crystal  space group  system  experiment  functional  wave-like tunneling fraction of κL at 300 K from the Boltzmann transport equation with a machine learning potential [%]  fraction of the scattering of heat-carrying phonons arising from four-phonon (4ph) processes at 300 K in a Boltzmann transport calculation with a machine learning interatomic potential (MLIP) [%]  κ-weighted median phonon MFP (MLIP, BTE, 300 K) [nm]  aa component of the lattice thermal conductivity tensor at 300 K (phonon Boltzmann equation, ML interatomic potential) [W/m-K]  lattice thermal conductivity along the b axis at 300 K from the Boltzmann transport equation with a machine-learning potential [W/m-K]  lattice thermal conductivity along the c axis at 300 K (BTE, MLIP) [W/m-K]
LiZn2GaO4  I-4  temperature: 300  -  Boltzmann equation in PET-MAD, on a structure that the potential relaxed and DFT didn't  0.79  5.7  90.3  20.99  20.99  19.46
TaBO4  I41/amd  temperature: 300, grain: 20  -  Boltzmann equation in PET-MAD, on a structure that the potential relaxed and DFT didn't  1.15  2.9  174.6  37.38  37.38  46.56
monoclinic LaVO₄  -  temperature: 300  -  Boltzmann equation in PET-MAD, on a structure that the potential relaxed and DFT didn't  21.82  6.8  7.2  1.98  1.83  2.25
Rb2HgZn2GeTe6  C2/c  temperature: 300  -  Boltzmann equation in PET-MAD, on a structure that the potential relaxed and DFT didn't  43.32  14.1  12.5  0.40  0.32  0.22
Ag2NiTeO5  P-1  temperature: 300  -  Boltzmann equation in PET-OMat, on a structure that the potential relaxed and DFT didn't  3.12  13.7  54.1  6.19  6.17  10.47
Cu₃AgP₈  P2₁, monoclinic  temperature: 300  -  Boltzmann equation in PET-MAD, on a structure that the potential relaxed and DFT didn't  29.00  16.0  8.9  0.68  0.92  0.95
RhIr₃S₆  P1̄, triclinic  temperature: 300  -  Boltzmann equation in PET-MAD, on a structure that the potential relaxed and DFT didn't  0.53  2.2  130.7  19.79  27.95  22.91
CaSn₂P₂  R3̄m, rhombohedral  temperature: 300  -  Boltzmann equation in PET-MAD, on a structure that the potential relaxed and DFT didn't  2.00  14.0  24.5  6.77  6.77  2.67
Rb₂Au₂SnSe₂S₂  Pbcn, orthorhombic  temperature: 300  -  Boltzmann equation in PET-MAD, on a structure that the potential relaxed and DFT didn't  37.11  18.2  4.5  0.19  0.47  0.30
TiNiGe  F4̄3m, cubic  temperature: 300  -  Boltzmann equation in PET-MAD, on a structure that the potential relaxed and DFT didn't  0.27  3.8  41.3  24.73  24.73  24.73
SrPt4Ge6P6  R-3  temperature: 300  -  Boltzmann equation in PET-MAD, on a structure that the potential relaxed and DFT didn't  1.41  4.9  140.3  13.70  13.70  14.24
ScAlO₃  Pnma, orthorhombic  temperature: 300  -  Boltzmann equation in PET-MAD, on a structure that the potential relaxed and DFT didn't  5.88  5.2  36.9  11.40  11.21  12.93
La₂Mo₃O₁₂  C2/c, monoclinic  temperature: 300  -  Boltzmann equation in PET-MAD, on a structure that the potential relaxed and DFT didn't  30.68  8.3  12.2  1.53  1.31  1.22
NaTaTe₂  P6₃/mmc, hexagonal  temperature: 300  -  Boltzmann equation in PET-MAD, on a structure that the potential relaxed and DFT didn't  3.46  9.9  25.5  5.66  5.66  1.85
AgAlSi₂As₄  I4̄, tetragonal  temperature: 300  -  Boltzmann equation in PET-MAD, on a structure that the potential relaxed and DFT didn't  1.36  12.9  86.3  8.15  8.15  5.90
Na2AgAl3Te6  C2/c  temperature: 300  -  Boltzmann equation in PET-MAD, on a structure that the potential relaxed and DFT didn't  52.22  21.1  3.8  0.41  0.37  0.23
YBO₃  C2/c, monoclinic  temperature: 300, grain: 20  -  Boltzmann equation in PET-MAD, on a structure that the potential relaxed and DFT didn't  6.70  3.1  51.4  5.80  6.10  7.06
SrCu₂O₂  I4₁/amd, tetragonal  temperature: 300  -  Boltzmann equation in PET-MAD, on a structure that the potential relaxed and DFT didn't  14.75  18.0  7.8  2.15  2.15  2.49
Ag₃GeSi₄P₇  R3m, rhombohedral  temperature: 300  -  Boltzmann equation in PET-MAD, on a structure that the potential relaxed and DFT didn't  8.00  8.5  21.1  2.63  2.63  2.89
V₂O₅  C2/m, monoclinic  temperature: 300  V2O5 (Pmmn): thermal conductivity = 4.4 W/(m K) (298 K)  Boltzmann equation in PET-MAD, on a structure that the potential relaxed and DFT didn't  7.62  16.2  13.3  4.48  7.51  1.98
CuHgZnGaTe₄  Pc, monoclinic  temperature: 300  -  Boltzmann equation in PET-MAD, on a structure that the potential relaxed and DFT didn't  3.19  16.0  131.5  2.92  2.46  2.75
GeO2  P42/mnm  temperature: 300  GeO2 (P42/mnm): thermal conductivity = 52.9 W/(m K) (film, 1100 nm, along c, 300 K, time-domain thermoreflectance)  Boltzmann equation in PET-MAD, on a structure that the potential relaxed and DFT didn't  0.69  2.6  53.0  37.16  37.16  58.41
Sr₃TeO₆  I4₁/a, tetragonal  temperature: 300  -  Boltzmann equation in PET-MAD, on a structure that the potential relaxed and DFT didn't  72.51  11.3  1.2  0.77  0.59  0.79
AuAlO₂  P6₃/mmc, hexagonal  temperature: 300  -  Boltzmann equation in PET-MAD, on a structure that the potential relaxed and DFT didn't  0.45  9.3  69.5  45.05  45.05  41.82
AgCu₂TaTe₄  P4̄2m, tetragonal  temperature: 300  -  Boltzmann equation in PET-MAD, on a structure that the potential relaxed and DFT didn't  1.56  16.8  103.2  3.49  3.49  2.53
CaHgO₂  R3̄m, rhombohedral  temperature: 300  -  Boltzmann equation in PET-MAD, on a structure that the potential relaxed and DFT didn't  1.21  6.2  32.6  11.79  11.79  16.47
Sn2GeO6  P42/mnm  temperature: 300  -  Boltzmann equation in PET-MAD, on a structure that the potential relaxed and DFT didn't  1.38  3.3  68.7  27.30  27.30  29.84
TlSr₂LaHf₄O₁₂  Pm, monoclinic  temperature: 300  -  Boltzmann equation in PET-MAD, on a structure that the potential relaxed and DFT didn't  26.09  5.3  5.6  2.45  2.34  2.40
K3LiSi4  Pnma  temperature: 300  -  Boltzmann equation in PET-MAD, on a structure that the potential relaxed and DFT didn't  34.00  11.0  6.3  0.63  0.69  0.48
ZnGa₃ZrN₅  R3m, rhombohedral  temperature: 300  -  Boltzmann equation in PET-MAD, on a structure that the potential relaxed and DFT didn't  0.79  10.5  47.5  27.62  27.62  16.31
Cu₃GeO₄  C2/c, monoclinic  temperature: 300  -  Boltzmann equation in PET-OMat, on a structure that the potential relaxed and DFT didn't  26.62  19.9  8.3  1.37  1.59  1.75
CuCdSi₃As₅  P1, triclinic  temperature: 300  -  Boltzmann equation in PET-MAD, on a structure that the potential relaxed and DFT didn't  1.05  8.3  193.3  7.92  7.69  7.66